DFT results

| Crystal | Space group | Theory | Result | experiment |
|---|---|---|---|---|
| BaSr2Ti3O9 | P-3m1 | DFT (PBEsol) | G_Hill 116.2 GPa; VRH Young's modulus 287.7 GPa; C11 340.0 GPa; C12 105.6 GPa; C13 104.5 GPa | - |
| Fe5Mo3 | Im-3m | SevenNet-l3i5 (machine-learned potential) | G_Hill 77.16 GPa; VRH Young's modulus 208.6 GPa; C11 285.7 GPa; C12 208.7 GPa; C44 122.5 GPa | - |
| CoCuAl | P3m1 | MACE-MPA-0 (machine-learned potential) | G_Hill 55.93 GPa; VRH Young's modulus 147.7 GPa; C11 213.8 GPa; C12 94.43 GPa; C13 90.02 GPa; C33 259.8 GPa | - |
| CaZnO2 | Cm | MACE-MPA-0 (machine-learned potential) | G_Hill 30.73 GPa; VRH Young's modulus 83.00 GPa | - |
| In4Se3S | P3m1 | MACE-MPA-0+D3(BJ) (machine-learned potential) | G_Hill 16.05 GPa; VRH Young's modulus 41.29 GPa; C11 71.14 GPa; C12 27.38 GPa; C13 13.20 GPa; C33 48.99 GPa | - |
| Hf2MoN3 | P-3m1 | PET-OMAD-S (machine-learned potential) | G_Hill 90.56 GPa; VRH Young's modulus 244.6 GPa; C11 382.6 GPa; C12 258.2 GPa; C13 185.9 GPa; C33 424.6 GPa | - |
| SiGe | P-6m2 | DFT (PBEsol) | G_Hill 56.23 GPa; VRH Young's modulus 137.0 GPa; C11 166.8 GPa; C12 45.31 GPa; C13 29.13 GPa | - |
| wurtzite zinc oxide | P6_3mc | DFT (r2SCAN) | G_Hill 36.42 GPa; VRH Young's modulus 101.0 GPa; C11 196.1 GPa; C12 137.3 GPa; C13 109.4 GPa | shear modulus 44.2 GPa, Young's modulus 123.5 GPa (polycrystal, 298 K), C11 209.7 GPa (zincite, single crystal, 298 K), C12 121.1 GPa (single crystal, 300 K), C13 105.1 GPa (single crystal) |